Crystal & Symmetry & Case & Theory & Volume per atom [A^3/atom] & experiment \\
\hline
CsCl-type LuHg & Pm-3m & - & GGA-PBEsol & 23.2 & volume = 23.46 Å³/atom (diffraction) \\
InGa2Sb3 & I-4m2, tetragonal & - & PET-MAD-S 1.6+D3(BJ) (machine-learned potential) & 30.4 & - \\
Cu2SnS3 & Imm2, orthorhombic & P = 3 GPa & HSE06 & 19.6 & Cu2SnS3 (Cc) at ambient pressure: volume = 20.11 Å³/atom (diffraction) \\
TiV3O6 & R3 & - & r²SCAN & 10.2 & - \\